Computed values

crystal  space group  case  method  remark  volume [Å³/atom]  experiment
K₂PtSe₂  No. 71  -  PET-MAD-S 1.6 (machine-learned potential)  -  27.2  -
CdZn₃SeSTe₂  No. 156  3/3 superlattice  optB86b-vdW  -  26.4  -
CdZnSe₂  No. 115  -  revPBE  -  27.2  -
Cu₂ZnSnSe₂S₂  No. 5  1/1 superlattice  PET-MAD-S 1.6 (machine-learned potential)  -  21.5  -
NiSi₂  No. 225  -  r2SCAN meta-GGA  -  13.0  volume 13.17 Å³/atom (diffraction)
WMoS₄  No. 187  -  GFN1-xTB (tight binding)  doubtful: it relaxed to a cell whose proportions differ from the given one's by over 8%  17.3  -
InGaAl₂P₄  No. 115  2/2 superlattice  DFT (PBE)  -  22.1  -
AgAu  No. 123  1/1 superlattice  DFT (PBEsol)  -  16.8  -
FeCoNi₂B₄  No. 25  2/2 superlattice  SevenNet-l3i5 (machine-learned potential)  -  8.1  -
InGaAs₂  No. 115  -  DFT (PBEsol)  -  25.4  -
Ga2AlInP4  P-42m  1 + 1 superlattice  revPBE  -  22.5  -
Zn₂SeTe  No. 156  -  PET-OMat-S (machine-learned potential)  -  26.6  -
Zn₂AlInP₂S₂  No. 160  2/2 superlattice  BLYP  -  23.5  -
SnPbSSe  No. 156  4/4 superlattice  DFT (PBEsol)  -  26.8  -
Pt  P63/mmc  -  PET-MAD-S 1.6 (machine-learned potential)  -  15.5  Pt (Fm-3m): volume 15.08 Å³/atom (diffraction)
Sn₂Si₂CGe₃  No. 25  -  DFT (PBEsol)  -  21.1  -
MoWO₆  No. 11  2/2 superlattice  SevenNet-0 (machine-learned potential)  -  14.5  -
2H-CuScO₂  -  -  DFT (PBEsol)  -  12.5  volume 12.74 Å³/atom (290 K, diffraction)
BaSrMo2O6  P4/mmm  -  DFT (PBEsol)  -  12.7  -
InAlGaN₃  No. 25  2/2 superlattice  DFT (PBE)  -  12.6  -
Co₂NiPtGe₂Si₂  No. 25  1/1 superlattice  DFT (PBEsol)  -  12.6  -
Al₂GaP₂As  No. 44  -  PET-MAD-S 1.6 (machine-learned potential)  -  21.2  -
MgCdGe₂As₄  No. 82  1/1 superlattice  r2SCAN meta-GGA  -  24.9  -
ZrSnS2SeTe  P3m1  2 + 2 superlattice  PBE+D3(BJ)  -  25.0  -
CuAgAl₂Se₄  No. 7  2/2 superlattice  DFT (PBE)  -  23.7  -
Cd2Sn2SSe2Te  Pmm2  2 + 2 superlattice  DFT (PBEsol)  -  24.9  -
TaVC  No. 156  -  DFT (PBE)  -  12.6  -
Pt₂NiPdGe₄  No. 6  1/1 superlattice  optB88-vdW  -  16.4  -
TaTiB₄  No. 191  1/1 superlattice  LAK  -  9.0  -
CsNaTe  No. 129  -  DFT (PBE)  -  41.4  -
B1 HfN  -  -  DFT (PBEsol)  -  11.4  volume 11.53 Å³/atom (diffraction)
Fe₄PdPtNi₂  No. 123  2/2 superlattice  PET-OMat-S (machine-learned potential)  -  12.6  -